First-principles data

formula & space group & case & observed & functional & remark & result \\
\hline
Co3CuAl4 & P3m1 & - & - & PBEsol+SOC & - & density of states N(E) averaged over approximately E$_F$ ± 0.2 eV 0.854 states/eV per atom; largest single-site spin moment (m$_{max}$) 1.388 μ_B; magnitude of the largest atomic orbital magnetic moment 0.073 μ_B \\
WNb2S6 & P-6m2 & at 0.5 GPa & - & rev-vdW-DF2 & - & mean atomic volume 19.0 Å3/atom \\
CdPd$_5$AlGa & I4mm & - & - & MS0 & - & density of states N(E) averaged over approximately E$_F$ ± 0.2 eV 0.336 states/eV per atom \\
FeCoSe$_3$ & Cmc2$_1$ & - & - & BLYP & - & density of states N(E) averaged over approximately E$_F$ ± 0.2 eV 0.494 states/eV per atom \\
BaAu$_2$Si & R3m & - & - & PBEsol+D3(BJ) & doubtful: it includes the strain energy of another functional's geometry & ΔH$_f$ -0.36 eV per atom \\
HfPtGe & P$\bar{6}$2m & - & - & PET-MAD-S 1.6 (machine-learned potential) & without LO-TO splitting & ω$_{max}$(Γ) 250 1/cm \\
C16H12N8O2 & P-1 & - & - & r2SCAN+D3(BJ) & without LO-TO splitting & ω$_{max}$(Γ) 3222 1/cm \\
Ag$_9$Cu & Pmmm & - & - & LDA (VWN) & doubtful: the k-mesh, or the interpolation on it, may be too coarse & density of states N(E) averaged over approximately E$_F$ ± 0.2 eV 0.256 states/eV per atom \\
Ba2Au2STeF2 & P4mm & - & - & DFT-HSE06 & - & ρ 7.889 g/cm³; average nearest-neighbor distance 2.702 angstrom; cell parameter a 4.402 angstrom; average nearest-neighbor distance at the 8-coordinate Au site 2.947 angstrom \\
YHf$_2$Al$_4$ & I4/mmm & (001) biaxial strain, ε = -1.6% & - & DFT-PBEsol & - & density of states N(E) averaged over approximately E$_F$ ± 0.2 eV 0.777 states/eV per atom; energy relative to the unstrained structure 6.662 meV/atom; average in-plane stress (tensile positive) -3.375 GPa \\
MoW$_3$NiSi$_7$ & Pmm2 & - & - & optPBE-vdW & - & density of states N(E) averaged over approximately E$_F$ ± 0.4 eV 0.536 states/eV per atom \\
CuPdAgIn & Pmm2 & - & - & DFT-PBEsol & - & spectral reflectance at 589 nm 61.64 %; imaginary part of the refractive index at 589 nm 3.257; optical constant n at 193 nm 1.329; imaginary part of the refractive index at 193 nm 1.659 \\
Y$_3$Pt$_2$Ni$_3$ & P$\bar{6}$2m & - & - & SevenNet-0 (machine-learned potential) & - & ΔH$_f$ -0.74 eV per atom \\
BiNbO4 & Cmcm & - & BiNbO4 (P-1): volume 13.55 Å³/atom (diffraction) & PET-MAD-S 1.6 (machine-learned potential) & - & mean atomic volume 17.6 Å3/atom \\
CoCuInSb & P2/m & +1.6% axial strain in the [010] direction & - & DFT-PBEsol & - & theoretical band-gap energy 0.00 eV \\
LuSc5Se4O4 & P-1 & - & - & DFT-PBEsol & - & mean atomic volume 16.6 Å3/atom \\
CoPt2Ni9 & P4/mmm & +1.6% uniaxial strain along [100] & - & TM & - & density of states N(E) averaged over approximately E$_F$ ± 0.4 eV 1.283 states/eV per atom; spin polarisation near the Fermi level -64.00 %; largest single-site spin moment (m$_{max}$) 1.900 μ_B \\
Cu3NbSe3Te & R3m & - & - & DFT-HSE06 & - & theoretical band-gap energy 2.02 eV \\
NbV$_3$CN$_3$ & P3m1 & - & - & OFR2 & - & density of states N(E) averaged over approximately E$_F$ ± 0.2 eV 0.440 states/eV per atom; spin polarisation near the Fermi level -19.66 %; largest single-site spin moment (m$_{max}$) 0.813 μ_B \\
Y$_3$CoZn$_2$ & P4/mmm & - & - & optPBE-vdW & - & total magnetic moment per atom 0.07 μ_B/atom \\
ordered Hf$_{0.25}$Zr$_{0.75}$Zn$_2$ & P3m1 & - & - & MACE-MPA-0 (machine-learned potential) & - & VRH shear modulus G 49.26 GPa; E$_{VRH}$ 125.6 GPa; elastic stiffness c11 161.2 GPa; elastic stiffness c12 56.98 GPa; elastic stiffness c13 64.17 GPa; elastic stiffness c33 145.5 GPa \\
BaSrLaBiO6 & Cm & - & - & rMS-RPBEl & - & theoretical direct gap E$_g$,dir 2.591 eV \\
Cu$_6$NbVTe$_8$ & P$\bar{4}$m2 & - & - & DFT-PBEsol & - & harmonic mean of the directional hole effective masses 0.379 mₑ \\
Rb$_3$AsS$_4$ & I$\bar{4}$3m & - & - & v2-sregTM & - & theoretical direct gap E$_g$,dir 2.486 eV \\